When TiMoN2 [R-3m, rhombohedral] is calculated with PET-OMAD-S (machine-learned potential) (remark: without LO-TO splitting), the highest Γ-point phonon frequency is 585 cm⁻¹.
When rock-salt ZrN [Fm-3m, cubic] (at 2.5 GPa) is calculated with SevenNet-l3i5 (machine-learned potential) (remark: without LO-TO splitting), the highest Γ-point phonon frequency is 466 cm⁻¹.
We ran PBEsol on SnCdSeTe [P4/mmm, tetragonal] (remark: without LO-TO splitting) and found that its highest Γ-point phonon frequency is 141 cm⁻¹.
When Mg2HfSiO6 [R3] is calculated with SevenNet-0 (machine-learned potential) (remark: without LO-TO splitting), the highest Γ-point phonon frequency is 692 cm⁻¹.
When In2GaP3 [Imm2] is calculated with MACE-MPA-0 (machine-learned potential) (remark: without LO-TO splitting), the highest Γ-point phonon frequency is 332 cm⁻¹.
We ran PET-OMAD-S (machine-learned potential) on zircon-type ScPO4 [I4_1/amd, tetragonal] (remark: without LO-TO splitting) and found that its highest Γ-point phonon frequency is 1053 cm⁻¹.
We ran CHGNet 0.3.0 (machine-learned potential) on spinel Co3O4 (+3% biaxial strain in the (001) plane) (remark: without LO-TO splitting) and found that its highest Γ-point phonon frequency is 380 cm⁻¹. In experiments on unstrained Co3O4 (normal cubic spinel, Fd-3m), the highest zone-centre phonon is 691 cm⁻¹ (Raman).
When Al2NP [P3m1, trigonal] is calculated with PET-OMat-S (machine-learned potential) (remark: without LO-TO splitting), the highest Γ-point phonon frequency is 737 cm⁻¹.
When HfTiSe4 [I41/amd] is calculated with PBE (remark: without LO-TO splitting), the highest Γ-point phonon frequency is 349 cm⁻¹.
When MgZnO2 [Pmc21] (+3% uniaxial strain along [100]) is calculated with PBEsol (remark: without LO-TO splitting), the highest Γ-point phonon frequency is 544 cm⁻¹.
When PbBi2ZrO6 [R32, rhombohedral] is calculated with MACE-MPA-0 (machine-learned potential) (remark: without LO-TO splitting), the highest Γ-point phonon frequency is 634 cm⁻¹.
We ran PET-OMat-S (machine-learned potential) on AgAu2 [Immm, orthorhombic] (-4.5% biaxial strain in the (001) plane) (remark: without LO-TO splitting) and found that its highest Γ-point phonon frequency is 139 cm⁻¹.
When Cu2InAlO4 [P-3m1, trigonal] (-2% biaxial strain in the (10-10) plane) is calculated with PBEsol (remark: without LO-TO splitting), the highest Γ-point phonon frequency is 790 cm⁻¹.
When GaIn5N6 [P-6m2, hexagonal] is calculated with PET-OMat-S (machine-learned potential) (remark: without LO-TO splitting), the highest Γ-point phonon frequency is 528 cm⁻¹.
We ran rigid-ion Morse (force field) on ordered Zr0.5Ti0.5O2 [P-4m2, tetragonal] (at 2.5 GPa) (remark: without LO-TO splitting) and found that its highest Γ-point phonon frequency is 936 cm⁻¹. In the lab, Zr0.5Ti0.5O2 (zirconium titanate, Zr/Ti disordered, Pbcn) at ambient pressure shows a highest zone-centre phonon of 790 cm⁻¹ (powder, Raman spectroscopy).
We ran PBEsol on wurtzite AlAs [P6_3mc, hexagonal] (-1.2% uniaxial strain along [11-20]) (remark: without LO-TO splitting) and found that its highest Γ-point phonon frequency is 360 cm⁻¹. Experiment gives unstrained AlAs (zinc blende, F-43m) a highest zone-centre phonon of 363 cm⁻¹ (Raman).
We ran MACE-MPA-0 (machine-learned potential) on wurtzite Si0.5Ge0.5 [P6_3mc, hexagonal] (+3.6% biaxial strain in the (0001) plane, other dimensions held) (remark: without LO-TO splitting) and found that its highest Γ-point phonon frequency is 286 cm⁻¹. Experiment gives Si0.5Ge0.5 (diamond-type random alloy, Fd-3m) a highest zone-centre phonon of 490 cm⁻¹ (film, 300 K, Raman scattering).
We ran r²SCAN on ordered In0.25Ga0.75Sb [R3m, rhombohedral] (at 8 GPa) (remark: without LO-TO splitting) and found that its highest Γ-point phonon frequency is 251 cm⁻¹.
We ran PBE on Ca2TiPbO6 [P4/mmm, tetragonal] (remark: without LO-TO splitting) and found that its highest Γ-point phonon frequency is 777 cm⁻¹.
When InGa2Al2P5 [R3m] is calculated with GFN1-xTB (tight binding) (remark: without LO-TO splitting), the highest Γ-point phonon frequency is 397 cm⁻¹.
We ran PET-OMAD-S (machine-learned potential) on Si3As4 [I-43d, cubic] (remark: without LO-TO splitting) and found that its highest Γ-point phonon frequency is 400 cm⁻¹.
We ran MACE-MPA-0 (machine-learned potential) on CuCo3 [Cmmm, orthorhombic] (remark: without LO-TO splitting) and found that its highest Γ-point phonon frequency is 266 cm⁻¹.
When KBiO2 [R-3m] is calculated with PBEsol (remark: without LO-TO splitting), the highest Γ-point phonon frequency is 395 cm⁻¹.
We ran MACE-MPA-0 (machine-learned potential) on HfGeO4 [I-4m2, tetragonal] (remark: without LO-TO splitting) and found that its highest Γ-point phonon frequency is 698 cm⁻¹.